{"formula": "orthorhombic calcium lead oxide CaPb₂O₃", "sg": "Pmmm", "xc": "r2SCAN", "cell volume per atom [Å^3/atom]": 20.9}
{"formula": "VFeP", "sg": "F-43m", "xc": "r2SCAN", "cell volume per atom [Å^3/atom]": 12.4}
{"formula": "hexagonal lanthanum osmium boride LaOs₃B₂", "sg": "P6/mmm", "xc": "r2SCAN", "cell volume per atom [Å^3/atom]": 13.8}
{"formula": "Cs2Mo3As3", "sg": "P-6m2", "xc": "r²SCAN+rVV10", "cell volume per atom [Å^3/atom]": 27.8}
{"formula": "orthorhombic barium cadmium telluride BaCdTe₂", "sg": "Pnma", "xc": "r²SCAN+rVV10", "cell volume per atom [Å^3/atom]": 36.8}
{"formula": "hexagonal intermetallic CaAu₂Al", "sg": "P6₃/mmc", "xc": "PBE", "cell volume per atom [Å^3/atom]": 21.2}
{"formula": "monoclinic cesium potassium uranium oxide Cs₂K₈U₅O₂₀", "sg": "C2/m", "case": "NM calculation", "xc": "r²SCAN+rVV10", "cell volume per atom [Å^3/atom]": 18.0}
{"formula": "cubic perovskite PTO", "xc": "HSE06", "cell volume per atom [Å^3/atom]": 12.1, "lab value": "PbTiO3 (P4mm): volume 12.66 Å³/atom (90 K, diffraction)"}